Calculated properties

rhombohedral Pa2CeO7 (R-3m) by r²SCAN+rVV10 -> formation energy -3.85 eV/atom
orthorhombic CdBiS2Cl (Pnma) by r²SCAN+rVV10 -> volume 23.6 Å³/atom; vs observed: volume 23.76 Å³/atom (293 K, diffraction)
monoclinic InAu4Sc (C2/m) by r2SCAN -> formation energy -0.54 eV/atom
tetragonal Zn4MoTi5 (P4/mmm) by r2SCAN -> density 6.36 g/cm³, energy above competing phases 20 meV/atom, cohesive energy 3.71 eV/atom, states at Fermi level 0.55 per eV per atom
orthorhombic CoCrSi(201) surface (Pnma) by r2SCAN -> surface energy 2.50 J/m2
alpha-Li3BN2, gap: HSE06, wavelength: 589, thickness: 500 by r²SCAN with independent particles and HSE06's gap -> spread of the onset of absorption between polarisations 0.34 eV, absorption coefficient at 589 nm 0.00 per μm, limiting solar efficiency of a film 500 nm thick 0.0 %, electronic permittivity by independent particles 3.67, Abbe number 28.2
cubic Ga2Au (Fm-3m) by r2SCAN -> formation energy -0.23 eV/atom
Mg7Au2In (I4/mmm), (103) surface by r²SCAN+rVV10 -> surface energy 0.94 J/m2
monoclinic Cr4O9P2 (P2_1/c) by r²SCAN+U -> largest atomic moment 3.12 μB, magnetisation 0.00 T, lead of parallel spins over the best other order -34 meV per magnetic atom
SrGeO3 (Pm-3m) by r2SCAN -> net magnetic moment 0.00 μB/atom
olivine Mg2SiO4 by r²SCAN0 -> formation energy -3.13 eV/atom; vs observed: formation enthalpy -2174 kJ/mol (298 K)
chalcopyrite CdSiAs2 (I-42d) by r2SCAN -> electronic permittivity by r2SCAN 11.28; vs observed: electronic permittivity 11.6 (in the basal plane)
tetragonal ordered Mg0.25Cd0.5Zn0.25Se (I-42m), temperature: 600, bands: hse06, carriers: electrons, doping: 19 by AMSET without the carriers' screening of phonons (r²SCAN's bands fitted to HSE06's, with spin-orbit coupling) -> mobility of electrons at 600 K by AMSET 106 cm²/(V s), mobility of electrons at 600 K by AMSET along the second-best axis 105 cm²/(V s), share of polar phonons in the pure crystal's scattering of electrons at 600 K 96 %, rate at which polar phonons scatter electrons in the pure crystal at 600 K 96.8 per ps, mobility with 10¹⁹ electrons per cm³ at 600 K by AMSET 82 cm²/(V s), conductivity with 10¹⁹ electrons per cm³ at 600 K by AMSET 131 S/cm
cubic LaB6 (Pm-3m) by r²SCAN, quasi-harmonic to first order -> mean linear thermal expansion at 300 K by r2SCAN 5.2 10⁻⁶/K, mean linear thermal expansion from 300 to 1000 K by r2SCAN 7.3 10⁻⁶/K, mean Grüneisen parameter at 300 K by r2SCAN 1.24, thermal pressure coefficient at 300 K by r2SCAN 2.73 MPa/K; vs observed: linear thermal expansion coefficient 6.4 10⁻⁶/K (cubic, ceramic)
monoclinic CsAsF4 (P2_1) by r2SCAN -> formation energy -2.58 eV/atom
L12 AlPt3 by r2SCAN -> shear modulus 100 GPa, Young's modulus 265 GPa